{"compound": "ordered W₀.₅Mo₀.₅B₂", "space_group": "R3m", "method": "r²SCAN", "density of states within about 0.4 eV of the Fermi energy [states/eV per atom]": 0.264}
{"compound": "Mg₄Ge₂SnSiN₈", "space_group": "P1", "method": "optB88-vdW", "remark": "doubtful: it includes the strain energy of another functional's geometry", "formation energy [eV per atom]": -0.8}
{"compound": "LuCoTeSe", "space_group": "P3m1", "system": "(11-20) surface, 5.6 Å film", "method": "LDA", "density of states within about 0.2 eV of the Fermi energy [states/eV per atom]": 0.900}
{"compound": "BN", "system": "(10-10) thin film, about 9 Å thick, with indium in place of the outermost boron", "method": "GGA-PBEsol", "E_vac − E_CBM [eV]": 4.4}
{"compound": "CrI3", "system": "sheet", "method": "HSE", "ionization potential (IP) [eV]": 6.5}
{"compound": "CdZnTe2", "system": "(110) film, about 9 Å thick, with S for the outermost Te", "method": "HSE06@PBE", "calculated direct band gap [eV]": 1.803}
{"compound": "Cu₄ZnCa", "space_group": "P-6m2", "method": "LDA", "density of states within about 0.4 eV of the Fermi energy [states/eV per atom]": 0.404}
{"compound": "Hg4ZnSe5", "space_group": "R3m", "system": "(11-20) surface, 8.5 Å film", "method": "RPBE", "remark": "doubtful: it includes the strain energy of another functional's geometry", "surface energy σ [J m-2]": 0.1}
{"compound": "IrRuV₂O₈", "space_group": "P2/m", "method": "BLYP", "remark": "doubtful", "largest local magnetic moment (spin contribution) [μ_B]": 0.466}
{"compound": "NbSi₃C₄", "space_group": "P3m1", "system": "vanadium at the Nb position, 1/4 substitution", "method": "GGA-PBEsol", "a-axis length [Å]": 3.130, "unit cell dimension c [Å]": 10.50, "average distance from the dopant site to its 4 nearest neighbors [Å]": 1.971, "ΔV/V (per-atom volumes) [%]": -1.369}
{"compound": "LaIrSi3", "space_group": "I4mm", "system": "neutral La vacancy, 25-atom cell", "method": "vdW-DF-cx", "density of states within about 0.4 eV of the Fermi energy [states/eV per atom]": 0.325}
{"compound": "La₄AsN₃", "space_group": "Pm-3m", "method": "GGA-PBE", "calculated band gap E_g [eV]": 0.0}
{"compound": "(110)-oriented rocksalt ScN surface", "system": "6.3 Å thick", "method": "GGA-PBEsol", "surface energy σ [J m-2]": 2.8}
{"compound": "GeCrTe₃", "system": "Sc at the Cr position in a sheet, 1/6 substitution", "method": "GGA-PBE", "a-axis length [Å]": 6.926, "out-of-plane distance between the outermost atoms [Å]": 3.708, "average distance from the dopant site to its 6 nearest neighbors [Å]": 2.949, "areal strain based on area per atom [%]": 0.760}
{"compound": "ordered WS₁.₅Se₀.₅", "space_group": "P3m1", "method": "r²SCAN+D3(BJ)", "a-axis length [Å]": 3.200, "unit cell dimension c [Å]": 25.12}
{"compound": "Zn₂HgMgS₄", "space_group": "P3m1", "system": "As at the S position (next to 3 Hg and 1 Zn), 1/16 substitution", "method": "GGA-PBEsol", "remark": "doubtful: the moment doesn't fit the electron count, so bands are partly filled on this k-mesh", "total spin moment m_s of the cell [μ_B]": 0.555, "largest local magnetic moment (spin contribution) [μ_B]": 0.100}
{"compound": "(110)-oriented ZnTe surface", "system": "15.3 Å thick", "method": "GGA-PBE", "ionization potential (IP) [eV]": 5.2, "lab value": "ionisation energy = 5.76 eV ((110) face)"}
{"compound": "(110)-oriented zincblende BAs surface", "system": "15.3 Å thick", "method": "GGA-PBE", "average distance from each atom to its closest neighbor [Å]": 2.060, "vertical distance between the film's topmost and bottommost nuclei [Å]": 13.94, "shortest interatomic distance d_min [Å]": 2.008}
{"compound": "(111)-oriented PtRb₂I₆ surface", "space_group": "Fm-3m", "system": "6.4 Å thick", "method": "r²SCAN", "ionization potential (IP) [eV]": 5.8}
{"compound": "2H-GaS", "system": "2D sheet, 1-layer", "method": "optB88-vdW", "E_vac − E_CBM [eV]": 3.7}
{"compound": "MoSSe", "space_group": "P6₃mc", "system": "2D sheet, 1-layer", "method": "r²SCAN", "calculated band gap E_g [eV]": 1.8, "lab value": "MoSSe (P3m1): optical gap = 1.68 eV (film, 1 layer, photoluminescence)"}
{"compound": "B2 MnPd", "space_group": "Pm-3m", "method": "WC", "density of states within about 0.4 eV of the Fermi energy [states/eV per atom]": 0.546, "spin polarization near the Fermi level [%]": -43.28, "largest local magnetic moment (spin contribution) [μ_B]": 3.886, "lab value": "MnPd (CuAuI type, P4/mmm): ordered moment = 4.4 μB (for Mn, 298 K, neutron diffraction)"}
{"compound": "(010)-oriented Al₂GaP₂As surface", "space_group": "Imm2", "system": "9.8 Å thick", "method": "LDA", "E_vac − E_CBM [eV]": 4.7}
{"compound": "LiLu2Pt", "space_group": "Fm-3m", "system": "(110) surface, 4.8 Å film", "method": "r²SCAN", "density of states within about 0.2 eV of the Fermi energy [states/eV per atom]": 1.075}